trigonal SrScAu₂Ga₂ (space group P3̄m1, #164) was studied in DFT (PBEsol), where its volume equals 21.1 Å³ per atom.

monoclinic BaSrGe₄As₄ (space group P2/m, #10) was studied in vdW-DF3-opt1, where its volume equals 24.5 Å³ per atom.

Within DFT (r2SCAN), LaCoP (space group I41md) (+1.6% biaxial strain in the (001) plane) is found to have a volume of 19.1 Å³ per atom.

Within rev-vdW-DF2, monoclinic ScWN₃ (space group Pm, #6) is found to have a volume of 13.6 Å³ per atom.

MgPbS2 (space group P63mc) was studied in r2SCAN+rVV10, where its volume equals 25.4 Å³ per atom.

rhombohedral KAlSbH (space group R3m, #160) (biaxially strained by +1% in the (0001) plane) was studied in WC, where its volume equals 26.1 Å³ per atom.

Zr6GaGe (space group P-6m2) was studied in vdW-DF-cx, where its volume equals 20.0 Å³ per atom.

cubic Ba₂MnTeO₆ (space group Fm3̄m, #225) (biaxially strained by +0.75% in the (001) plane) was studied in hybrid DFT (HSE06) (remark: not the ground state), where its volume equals 14.0 Å³ per atom. Measurements on unstrained Ba2MnTeO6 (Fm-3m) find a volume of 13.84 Å³/atom (100 K, diffraction).

Within DFT (LDA), 211 MAX phase vanadium aluminum carbide is found to have a volume of 11.5 Å³ per atom.

Within DFT (r2SCAN), NaCl-type lanthanum monoxide (biaxially strained by -1.5% in the (001) plane) is found to have a volume of 16.7 Å³ per atom.

Within DFT (LDA), MgZn4SSe4 (space group I-4m2) (+1% uniaxial strain along [001]) is found to have a volume of 22.4 Å³ per atom.

Ca2PdH4 (space group I4/mmm) was studied in r2SCAN0+SOC, where its volume equals 12.5 Å³ per atom.

Within DFT (LDA), orthorhombic Ag₃Bi (space group Pmmn, #59) is found to have a volume of 19.4 Å³ per atom.

tetragonal Mg₄RhNi (space group I422, #97) was studied in PET-OMat-S (machine-learned potential), where its volume equals 18.0 Å³ per atom.

Within vdW-DF3-opt1, MgTiIrGa (space group F-43m) is found to have a volume of 14.8 Å³ per atom.

Within PET-OMat-S (machine-learned potential), tetragonal CrCo₄ (space group I4/m, #87) is found to have a volume of 10.9 Å³ per atom.